{"formula": "copper sulfide (Cu2S)", "case": "film with its surfaces parallel to the (001) planes, with a thickness of about 8 Å", "xc": "LDA", "ionization energy [eV]": 4.98}
{"formula": "zircon-type LuPO4", "sg": "I41/amd", "lab value": "volume 11.45 Å³/atom (diffraction)", "xc": "PET-OMat-S+D3(BJ) (machine-learned potential)", "V/N [Å3/atom]": 11.3}
{"formula": "HfZrSiGeO8", "sg": "I-4m2", "xc": "LDA", "c12 [GPa]": 84.90, "c13 [GPa]": 154.8, "c33 [GPa]": 488.6, "c44 [GPa]": 97.91}
{"formula": "Cs4SnTeS3", "sg": "R3m", "xc": "GGA-PBEsol", "conduction-band effective mass [mₑ]": 0.51}
{"formula": "NbSeTe", "sg": "P-6m2", "case": "neutral interstitial O, supercell of 24 atoms", "xc": "PBE+D3(BJ)", "remark": "doubtful", "density of states N(E) averaged over approximately E_F ± 0.4 eV [states/eV per atom]": 0.748}
{"formula": "La4Si3O12", "sg": "R-3m", "xc": "GGA-PBEsol", "E_form [eV atom⁻¹]": -3.23}
{"formula": "zinc-blende BP", "sg": "F-43m", "case": "(110) surface, 8.0 Å film", "xc": "HSE06@PBE", "ionization energy [eV]": 6.13}
{"formula": "LiSbTi2O6", "sg": "R3", "xc": "GGA-PBE", "remark": "doubtful", "conduction-band effective mass [mₑ]": 2.14}
{"formula": "potassium rubidium hydride (KRb3H4)", "sg": "Pm-3m", "xc": "GGA-PBEsol", "ρ_calc [g/cc]": 2.476, "mean nearest-neighbour (NN) spacing [angstrom]": 2.928, "unit-cell parameter a [angstrom]": 5.857, "Rb–neighbour distance averaged over the 6 closest atoms [angstrom]": 2.928, "K–neighbour distance averaged over the 6 closest atoms [angstrom]": 2.928}
{"formula": "2H-SnS2", "sg": "P-3m1", "xc": "r2SCAN+rVV10", "conduction-band effective mass [mₑ]": 0.43}
{"formula": "NaSn2As2", "sg": "R-3m", "xc": "r²SCAN", "density of states N(E) averaged over approximately E_F ± 0.4 eV [states/eV per atom]": 0.258}
{"formula": "europium manganese cobalt arsenide (EuMnCoAs2)", "sg": "I-4m2", "case": "(100) slab, 7.9-Å-thick slab", "xc": "GGA-PBEsol", "remark": "doubtful", "density of states N(E) averaged over approximately E_F ± 0.2 eV [states/eV per atom]": 1.246, "spin polarization near E_F [%]": 23.04}
{"formula": "InGa2PSb2", "sg": "P3m1", "xc": "WC", "density of states N(E) averaged over approximately E_F ± 0.4 eV [states/eV per atom]": 0.113}
{"formula": "Ga4Al4P3As5", "sg": "Pm", "case": "neutral Al vacancy (site 4 of 4), 32-atom cell, from the pure elements", "xc": "r²SCAN", "remark": "doubtful: it includes the strain energy of another functional's geometry", "formation enthalpy [eV]": 4.90}
{"formula": "Bh-ordered CoPt", "case": "(11-20) slab, 9.4-Å-thick slab", "xc": "PET-OMat-S (machine-learned potential)", "surface energy per unit area [J m-2]": 2.21}
{"formula": "15R-SiC", "case": "B on the Si site (site 4 of 5), 1-in-20 replacement", "xc": "GGA-PBE", "energy of substitution [eV]": 2.40}